With optB88-vdW, we obtain for a neutral Se vacancy in PdSeS in P21/c (24-atom cell, from the pure elements) a ΔE<sub>f</sub> of 1.4 eV. Calculations on a (100) film of LiFeAs (about 8 Å thick) with LDA yield a magnetic moment of 0.5 μB per atom. Calculations on a (11-20)-oriented surface of hexagonal diamond Si (H-passivated thin film, t = 7.6 Å) with PBEsol yield an ionization potential (IP) of 4.9 eV. With PBEsol, we obtain for a neutral N vacancy in Ta3CN2 in R32 (24-atom cell, from the pure elements) a ΔE<sub>f</sub> of 4.1 eV. With PBE, we obtain for neutral Sr<sub>i</sub> in LiSrN (lithium strontium nitride) in P4<sub>2</sub>/mmc (pure-element reservoirs, 24-atom supercell) a ΔE<sub>f</sub> of 3.3 eV. Calculations on a (100)-oriented surface of white tin (Sn) (14.6 Å thin film) with optB86b-vdW (remark: doubtful: it includes the strain energy of another functional's geometry) yield a surface energy γ of 0.6 J/m². In experiments on Sn (I41/amd), the mean surface energy is 0.68 J/m² (polycrystal). Calculations on a 2D slab of In<sub>2</sub>Ga<sub>2</sub>Se<sub>3</sub>Te in Pm (2-layer) with PBE+D3(BJ) yield a cleavage energy of 0.3 J/m². With PBEsol, we obtain for a neutral Al vacancy in AlN in F-43m (32-atom cell) a mean radial shift ⟨Δr⟩ of the defect's first neighbours (negative if inward) of 0.205 angstrom and a largest host-atom relaxation distance of 0.205 angstrom. With LDA, we obtain for a (11-20)-oriented surface of In<sub>2</sub>GaAlSb<sub>4</sub> (indium gallium aluminum antimonide) in P3m1 (11.2 Å thin film) (remark: doubtful: it includes the strain energy of another functional's geometry) a surface energy γ of 0.5 J/m². With PET-OMAD-S (machine-learned potential), we obtain for a (010)-oriented surface of double perovskite Sr<sub>2</sub>ZnWO<sub>6</sub> in P2<sub>1</sub>/c (8.5 Å thin film) a surface energy γ of 1.1 J/m². Calculations on Ag<sub>Au</sub> in Au in Fm-3m (1 out of 27) with PBE (remark: doubtful: it includes the strain energy of another functional's geometry) yield a substitution energy of -0.2 eV. With r²SCAN+rVV10, we obtain for a 2D slab of GeO in P4/nmm (2-layer) a harmonic average of the effective mass of holes over crystal directions of 1.886 mₑ. Calculations on the (110) surface of TaW in Cmme (9.2 Å film) with EAM (force field) yield a surface energy γ of 2.6 J/m². With PBE, we obtain for Sr<sub>2</sub>Ba<sub>2</sub>IrRhO<sub>8</sub> in Amm2 (remark: doubtful: it includes the strain energy of another functional's geometry) a formation energy of -1.9 eV atom⁻¹. Calculations on CdZnSSe in R3m with PBE yield a calculated width of the largest electronic gap close to E<sub>F</sub> of 0.576 eV and a calculated energy separation between the highest filled and lowest empty states of 0.576 eV. In the lab, Cd0.5Zn0.5S0.5Se0.5 (wurtzite, P63mc) shows a band gap of 2.45 eV (film, 300 K, optical transmission). With rev-vdW-DF2, we obtain for neutral v<sub>Si</sub> (site 9 of 11) in Ge<sub>3</sub>Si<sub>11</sub> in R3m (periodic cell with 42 atoms) a calculated energy separation between the highest filled and lowest empty states of 0.000 eV.